Simulation summary

With CHGNet 0.3.0 (machine-learned potential), we obtain for IrSi in P213 a softest optical mode frequency at q = 0 (negative if unstable) of 70.61 1/cm. Calculations on Hf2SnSe6 in Immm with SevenNet-0 (machine-learned potential) (remark: doubtful: it relaxed to a cell whose proportions differ from the given one's by over 8%) yield a G_Hill of 17.56 GPa and a Hill Young's modulus EH of 49.07 GPa. With LDA, we obtain for Ag2In in P63/mmc a density of electronic states g(E) within roughly 0.2 eV on either side of the Fermi level of 0.266 states/eV per atom. With r²SCAN, we obtain for TiSn3S3Se5 in P3m1 ((0001)-plane biaxial strain: +0.5%) a hole effective mass (harmonic mean over directions) of 0.853 m₀. Calculations on MoIrSi in F-43m with PET-OMat-S (machine-learned potential) yield a formation energy from the elements of -0.3 eV per atom. Calculations on dyscrasite (Ag3Sb) in Pmm2 (uniaxially strained by +1.6% along [100]) with r²SCAN yield an a of 3.240 angstrom, a b of 4.680 angstrom, a unit-cell parameter c of 5.208 angstrom, a mass density of 9.364 g/cc, an average nearest-neighbor distance ⟨dNN⟩ of 2.917 angstrom and a shortest Sb–neighbor distance in the first coordination shell of 2.955 angstrom. Experimentally, Ag3Sb (Pmm2) has a = 2.979, b = 4.813, c = 5.215 Å (diffraction, on the paper's own axes). Experimentally, unstrained Ag3Sb (dyscrasite, Pmm2) has a density of 9.74 g/cm³. Calculations on Nb4SSe7 in Pm with PBE+D3(BJ) yield a formation energy from the elements of -0.9 eV per atom. Calculations on InSe (indium monoselenide) in Pnnm (fixed InS cell) with WC yield a softest optical mode frequency at q = 0 (negative if unstable) of 25.46 1/cm. With LDA (VWN), we obtain for YSi in Fm-3m (remark: doubtful: it includes the strain energy of another functional's geometry) a relative energy E_rel (reference: Cmcm structure) of 425.9 meV/atom. With PBE, we obtain for Sc3V3Bi2 in Amm2 (remark: doubtful) a V/N of 20 Å³ per atom. With WC, we obtain for TiO2 (titanium dioxide) in P3121 (uniaxially strained by +1% along [0001]) a V/N of 19 Å³ per atom. Experimentally, unstrained TiO2 (P42/mnm) has a volume of 10.41 Å³/atom (diffraction). Calculations on TiPtSi2 in Pmmm (uniaxially strained by -1.2% along [010]) with PET-OMat-S (machine-learned potential) yield an energy relative to the unstrained structure of 0.480 meV/atom and a uniaxial normal stress (compression negative) of -0.222 GPa. Calculations on Ga2Al5P2As5 in R3m (-4.5% uniaxial strain along [1-100]) with PBE yield an a of 3.893 angstrom, a unit-cell parameter c of 69.18 angstrom, a mass density of 3.787 g/cc, an average nearest-neighbor distance ⟨dNN⟩ of 2.412 angstrom, a shortest Al–neighbor distance in the first coordination shell of 2.383 angstrom and a d_max from Al to its first coordination shell of 2.478 angstrom. Calculations on SrNi2As2 in I4/mmm (+2% biaxial strain in the (001) plane) with PET-MAD-S 1.6 (machine-learned potential) (remark: without LO-TO splitting) yield a highest optical phonon frequency at Γ of 227 1/cm. Calculations on ZrTa3Nb4N8 in P3m1 ((0001)-plane biaxial strain: -1%) with r²SCAN yield a calculated Eg of 0.0 eV. Calculations on ScAl2As3 in P-6m2 with MS2 yield a density of electronic states g(E) within roughly 0.2 eV on either side of the Fermi level of 0.197 states/eV per atom. With LDA, we obtain for InAl3Sb4 in Pmm2 a density of electronic states g(E) within roughly 0.2 eV on either side of the Fermi level of 0.609 states/eV per atom. Calculations on CdZnSe2 in R3m with PBEsol yield a V/N of 25 Å³ per atom. Calculations on Sc4Al3N7 in R-3m with PBEsol yield a V/N of 10 Å³ per atom. Calculations on V2NP in R-3m with PBE yield a formation energy from the elements of -0.8 eV per atom. Calculations on SrPbTi2O6 in P4/mmm ((001)-plane biaxial strain: +0.5%) with r²SCAN yield an energy relative to the unstrained structure of 0.570 meV/atom and a ⟨σ∥⟩ (tension positive) of 1.806 GPa. Calculations on Sc2Ge2Te5 in P-3m1 with rev-vdW-DF2 yield an a of 4.169 angstrom, a unit-cell parameter c of 17.06 angstrom, a mass density of 5.645 g/cc, an average nearest-neighbor distance ⟨dNN⟩ of 2.916 angstrom, a shortest Te–neighbor distance in the first coordination shell of 2.843 angstrom and a d_max from Te to its first coordination shell of 3.065 angstrom. With PBEsol, we obtain for RbAlO2 (rubidium aluminate) in Fd-3m ((001)-plane biaxial strain: +2.4%) a mass density of 3.637 g/cc, an average nearest-neighbor distance ⟨dNN⟩ of 2.128 angstrom, a shortest Rb–neighbor distance in the first coordination shell of 3.259 angstrom, a d_max from Rb to its first coordination shell of 3.501 angstrom and a lattice strain Δd/d0 of the (001) planes of -3.334 %. Calculations on Ca7NiPt2O12 in R32 with PBE+U yield an a of 9.343 angstrom and a unit-cell parameter c of 11.16 angstrom.